Simulation summary

[LDA] MgPb₂SSe₂ in P-3m1: energy of formation = -0.78 eV per atom
[rev-vdW-DF2] C₇GeSi₈ in P3m1: energy of formation = -0.13 eV per atom
[PBE] HfSi in Cmmm: energy of formation = -0.46 eV per atom [experiment: HfSi (Pnma): formation enthalpy -34 kcal/mol (298 K, listed as formation energy)]
[optB86b-vdW] ordered Sn₀.₅Ge₂.₅C in P3m1 (remark: doubtful: it includes the strain energy of another functional's geometry): energy of formation = 0.41 eV per atom
[r²SCAN] AlGaMn₂Pb₂ in P4mm: energy of formation = 0.02 eV per atom
[SevenNet-0 (machine-learned potential)] AlGaInScSe₆ in R3: energy of formation = -0.79 eV per atom
[PBE+D3(BJ)] Hf₄SSe₆Te in Pm: energy of formation = -1.31 eV per atom
[MACE-MPA-0 (machine-learned potential)] Hg₃SeTe₂ in Imm2: energy of formation = -0.20 eV per atom
[PBE+D3(BJ)] B1 AlN (remark: doubtful: it includes the strain energy of another functional's geometry): energy of formation = -1.37 eV per atom [experiment: AlN (P63mc): formation enthalpy -318 kJ/mol (298 K, Kubaschewski thermochemical tables)]
[PBE] O₄SiZr in P-3m1: energy of formation = -2.86 eV per atom [experiment: O4SiZr (I41/amd): formation enthalpy -2024 kJ/mol (298 K, NIST-JANAF thermochemical tables)]
[LDA] PtRuNi2Si4 in Pm: energy of formation = -0.64 eV per atom
[rev-vdW-DF2] ordered PtS₀.₅Se₁.₅ in Cm: energy of formation = -0.40 eV per atom
[PBE] AsBGaSb in Pmm2: energy of formation = 0.18 eV per atom
[PBE] SbSi₃Zr₂ in C2/m: energy of formation = -0.52 eV per atom
[PBEsol] Au2In6Sn in P-3m1: energy of formation = -0.15 eV per atom
[revPBE] C₄NbTa₂W in R3m (remark: doubtful: it includes the strain energy of another functional's geometry): energy of formation = -0.44 eV per atom
[PW91] CuO₈Ta₃ in Pmmn (remark: doubtful: it includes the strain energy of another functional's geometry): energy of formation = -2.46 eV per atom
[SevenNet-l3i5 (machine-learned potential)] BiGaO3 in R-3c: energy of formation = -1.45 eV per atom
[SCAN] Zr4NbN5 in R-3m (remark: doubtful: it includes the strain energy of another functional's geometry): energy of formation = -1.81 eV per atom
[PBEsol] AlGaO₃ in R3: energy of formation = -2.44 eV per atom
[PBE+D3] In3GaAl3P7 in R3m (remark: doubtful: it includes the strain energy of another functional's geometry): energy of formation = -0.44 eV per atom
[LAK] orthorhombic Br₃CsPb: energy of formation = -1.71 eV per atom
[PBE] GeO₈SiZr₂ in Cmm2: energy of formation = -2.64 eV per atom
[PBE] CGeMn₃ in Pm-3m: energy of formation = -0.11 eV per atom